Compound, Symmetry, System, experimental value, Functional, Remark, Theoretical electronic band gap [eV]
GeSiN2O, Cm, -1.5% biaxial strain in the (100) plane, -, HSE06, -, 5.47
CaSrO2, P4/mmm, -, -, PBEsol, -, 3.23
Ga2In3PAs4, R3m, -, -, PBEsol, -, 0.00
Sb2Te3, -, "sheet, -0.8% uniaxial strain along a shortest lattice vector", -, HSE06@PBE, -, 1.04
Al10Ni3Rh2, P4/mmm, "biaxial ε_∥ = +4.5%, (001) plane", -, WC, -, 0.00
HfZr3O8, P-4m2, "biaxial ε_∥ = +1.5%, (001) plane", -, PBE, -, 3.86
palladium diantimonide, C2/c, "(001)-plane biaxial strain: -3.6%, cell clamped out of plane", "unstrained PdSb2 (Pa-3): band gap = 0 eV (a metal, no gap)", WC, -, 0.00
B1 potassium iodide, -, -, band gap = 6.2 eV (rocksalt), B3PW91, -, 5.39
LaNbO4, P-4m2, -, "LaNbO4 (monoclinic fergusonite, C2/c): band gap = 4.35 eV (powder, UV-vis diffuse reflectance)", PBE0, -, 3.52
TaTiN2, P3m1, "biaxial ε_∥ = +2.4%, (0001) plane", -, rSCAN, -, 0.00
ZnCd2Te3, P3m1, "biaxial ε_∥ = -2.4%, (0001) plane", -, HSE06@PBE, -, 1.27
Zr3SiO8, C2/m, in the unit cell of Ti3SiO8, -, PBE, -, 2.60
MnP-type tungsten phosphide, Pnma, +1% [100] uniaxial strain, "unstrained WP (Pnma): band gap = 0 eV (a metal, no gap)", r²SCAN, -, 0.00
SnSiS4, P3m1, -, -, GW (G0W0@PBE), -, 1.73
VCoHfSi2, I-4m2, -, -, TPSS, -, 0.00
MoSeTe, P-6m2, -, -, HSE06@PBE, -, 1.08
ReVTa, Imma, -, -, PBEsol, -, 0.00
YGe2, P6/mmm, -, "YGe2 (phase not stated): band gap = 0 eV (a metal, no gap)", PBEsol, -, 0.00
AgLu, Pm-3m, -, "band gap = 0 eV (B2 (CsCl type), a metal, no gap)", SCAN, -, 0.00
Rh2LiAs, Fm-3m, -, -, PBEsol, -, 0.00
AgYCs2Cl6, Fm-3m, "biaxial ε_∥ = +1%, (001) plane", -, PBE, -, 3.77
NiPt, P-6m2, -, "Pt0.5Ni0.5 (alloy, disordered fcc, Fm-3m): band gap = 0 eV (a metal, no gap)", r²SCAN, -, 0.00
MoNb2Ta2C5, R-3m, "biaxial ε_∥ = +1%, (0001) plane", -, r²SCAN, -, 0.00
InAl2F9, P4/mmm, -, -, HSE06@PBE, -, 6.82
NaLiNb2O6, R3, -, -, HSE06@PBE, -, 5.13
TlInTeSe, Ima2, -, -, RPBE, -, 0.72
CaPb2Zr3O9, P4mm, -1% biaxial strain in the (001) plane, -, vdW-DF-cx, -, 2.57
Sn3HfO8, Pm, +1.6% [100] uniaxial strain, -, PBE0, -, 4.51
Mo6TlSe8, R-3, -, "band gap = 0 eV (Chevrel, PbMo6S8 type, a metal, no gap)", PBEsol, -, 0.00
In3AlAs4, Cm, -, -, LDA, doubtful: the gap is so narrow that the bands may be crossed or inverted, 0.14
zinc-blende aluminum arsenide, -, "biaxial ε_∥ = +0.8%, (110) plane", "unstrained AlAs (cubic, F-43m): band gap = 2.16 eV (indirect)", GW (G0W0@PBEsol), -, 1.91
Cd4ZnS5, Imm2, -, -, PBE, -, 1.14